crystal & symmetry & system & functional & remark & volume [Å³/atom] & expt. \\
\hline
AuInS4 & C2/m & - & HSEsol+SOC & - & 20 & - \\
WAl & Fd-3m, no. 227 & - & EAM (force field) & - & 17 & - \\
Cs6Au4BrCl & I4/mmm, no. 139 & - & vdW-DF-C09 & - & 35 & - \\
In2AlN3 & P-3m1, no. 164 & +0.8% isotropic strain within the (0001) plane & DFT (PBEsol) & - & 11 & - \\
KGaSi & P63/mmc, no. 194 & - & DFT (PBEsol) & - & 26 & - \\
KBaLaWO6 & F-43m, no. 216 & - & PET-OMAD-S (machine-learned potential) & - & 16 & - \\
Mo3SiGe5 & C2, no. 5 & - & DFT (r2SCAN) & - & 15 & - \\
LiAgZnGeTe4 & I-4, no. 82 & - & DFT (PBEsol) & - & 29 & - \\
NaRhSe2 & R-3m, no. 166 & - & SCAN & - & 20 & - \\
Ti4TaIr3 & I4/mmm, no. 139 & - & PET-OMat-S (machine-learned potential) & - & 15 & - \\
SrCaBeP2 & Cmc21, no. 36 & - & DFT (PBEsol) & - & 21 & - \\
CsRb2InBr2Cl2 & P2/m & - & DFT (r2SCAN) & - & 40 & - \\
Sr3Al2P4 & C2/c, no. 15 & - & DFT (r2SCAN) & - & 25 & - \\
HfNiCuIn & F-43m, no. 216 & - & mBEEF & - & 15 & - \\
Ge3S2Se2Te2 & P3m1, no. 156 & - & r2SCAN+rVV10 & - & 23 & - \\
Ca2MgTeS2 & C2/c, no. 15 & - & hybrid DFT (HSE06) & - & 24 & - \\
ZrSnSSe3 & Cm, no. 8 & - & rVV10 & doubtful: it relaxed to a cell whose proportions differ from the given one's by over 8% & 26 & - \\
VPd2Al & Fm-3m & - & hybrid DFT (HSE06) & not the ground state & 15 & - \\
CrB4 & Immm & - & PET-OMAD-S (machine-learned potential) & - & 7 & volume = 7.48 Å³/atom (293 K, diffraction) \\
NaFeTiS4 & Cm & at 2.5 GPa & DFT (PBEsol) & - & 17 & - \\
magnetite (Fe3O4) & - & +1.5% uniaxial strain parallel to [001] & r2SCAN+rVV10 & - & 11 & unstrained Fe3O4 (Fd-3m): volume = 10.49 Å³/atom (diffraction) \\
GeBiTe3 & R-3, no. 148 & - & SCAN+rVV10 & - & 34 & - \\
AuAlS2 & C2/c, no. 15 & +0.75% isotropic strain within the (001) plane & PET-OMat-S (machine-learned potential) & - & 20 & - \\
Pt2SSe & P-4m2, no. 115 & -1% uniaxial strain parallel to [110] & PET-OMAD-S (machine-learned potential) & - & 20 & - \\